DFT results

At the HSEsol level, trigonal selenium shows a theoretical band-gap energy of 1.02 eV. Measurements on Se (P3221) find a band gap of 1.8 eV (298 K).
According to r²SCAN+rVV10, VTa₂NbN₄ in P3m1, #156 (under an applied pressure of 6 GPa) has a D(E) averaged from about 0.2 eV below to about 0.2 eV above E_F of 0.296 states/eV per atom.
According to SevenNet-0 (machine-learned potential), LaCdGa in P-6m2 has a mean atomic volume of 25.5 A^3/atom.
According to PBEsol, PdNi2 in P-3m1 has a mean atomic volume of 12.0 A^3/atom.
At the PBE level, tin carbide (SnC) in P6₃mc, #186 shows a mean atomic volume of 16.8 A^3/atom.
At the r2SCAN level, omega-zirconium in P6/mmm, #191 shows a mean atomic volume of 23.1 A^3/atom. Measurements on Zr (Im-3m) find a volume of 23.72 Å³/atom (diffraction).
At the PBE level, L12 MnZn₃ in Pm-3m, #221 (remark: not the ground state) shows a longitudinal sound velocity v_l (polycrystalline) of 4.360 km/s, a v_t (polycrystal) of 2.407 km/s and a θ_D from elastic constants of 331.7 K.
At the PBEsol level, RbZn₄As₃ in P4/mmm, #123 (+1.6% [110] uniaxial strain, lateral dimensions fixed) shows an avg. NN distance r_NN of 2.650 Å, a minimum first-shell distance around Zn of 2.493 Å and a maximum distance from Zn to its first-shell neighbors of 3.210 Å.
At the SevenNet-l3i5 (machine-learned potential) level, Ru₇Co in P4/mmm, #123 (under uniaxial strain of -0.8% in the [001] direction) shows a mean atomic volume of 13.6 A^3/atom.
At the GFN1-xTB (tight binding) level, In₇N₂P₃As₂ in Cm, #8 shows a wavenumber of the lowest-lying optical phonon at the Brillouin zone centre (negative if imaginary) of 17.61 cm^-1.
At the PBE level, Sc2AlN3 in P-3m1 (+2.4% uniaxial strain along [0001]) shows a unit-cell parameter a of 3.095 Å, a unit cell dimension c of 7.735 Å, a crystallographic density D_x of 4.114 g/cc, an avg. NN distance r_NN of 2.186 Å, a minimum first-shell distance around Al of 2.130 Å and a maximum distance from Al to its first-shell neighbors of 2.130 Å.
According to LDA, Ti₂CTe₂ in I4/mmm, #139 has a D(E) averaged from about 0.2 eV below to about 0.2 eV above E_F of 0.964 states/eV per atom, a Hill shear modulus of 30.73 GPa, a modulus of elasticity (Hill average) of 78.45 GPa, a C11 of 197.9 GPa, a C12 of 61.36 GPa and a C13 of 22.93 GPa.
At the LDA level, Fe₅Ni₃ in Cmmm, #65 (+1.2% (100) biaxial strain) (remark: doubtful) shows a total magnetic moment per atom of 1.06 μ_B/atom. Measurements on unstrained Fe0.625Ni0.375 (alloy) find a saturation moment per atom of 1.914 μB (2 K, mean moment, mainly fcc).
According to PBE, ordered Sn₀.₇₅Si₀.₂₅O₂ in Pmmm, #47 has a theoretical band-gap energy of 0.84 eV.
At the r2SCAN level, ZrNbNi2 in Pm (remark: doubtful: it includes the strain energy of another functional's geometry) shows a ΔE_f of -0.26 eV atom⁻¹.
According to HSE06@PBE, La₂YAl₃O₉ in P4/mmm, #123 (+1.5% (001) biaxial strain) has a theoretical minimum direct band gap of 5.136 eV.
At the PBEsol level, β-molybdenum digermanide (-0.5% (001) biaxial strain) shows a D(E) averaged from about 0.2 eV below to about 0.2 eV above E_F of 0.243 states/eV per atom, a ⟨v_F⟩ of 4.053 10⁵ m/s, a ΔE vs. the undeformed cell of 1.062 meV per atom and a mean in-plane stress (negative in compression) of -2.078 GPa.
According to PET-OMat-S (machine-learned potential), Fe9CoPtPd in Pm (-0.8% uniaxial strain along [001]) has a mean atomic volume of 12.5 A^3/atom.
At the PBE level, BaSrHf₂O₆ in Pmm2, #25 (under an applied pressure of 3 GPa) shows an electron effective mass of 0.46 m_e.
At the LAK level, CuNiCl₄ in Cmmm, #65 shows a theoretical band-gap energy of 0.00 eV.
At the PET-OMAD-S (machine-learned potential) level, ordered Ge₀.₈₇₅Sn₀.₁₂₅ in Pmn2₁, #31 shows a Hill shear modulus of 33.72 GPa, a modulus of elasticity (Hill average) of 84.77 GPa, a ν_VRH of 0.257, an empirical Vickers hardness estimate of 5.092 GPa, a longitudinal sound velocity v_l (polycrystalline) of 4.378 km/s and a v_t (polycrystal) of 2.504 km/s.
According to r2SCAN, PbSrPt₂O₆ in P-6m2, #187 (remark: doubtful) has a directionally averaged hole effective mass (harmonic mean) of 2.095 m_e.
According to PBEsol, glaserite K₃NaS₂O₈ (+2.4% equibiaxial strain in (10-10), other strain components zero) has a ΔE vs. the undeformed cell of 3.020 meV per atom and a mean in-plane stress (negative in compression) of 1.700 GPa.
At the PBEsol level, In₂AlSb₃ in P3m1, #156 shows an incompressibility of 46 GPa.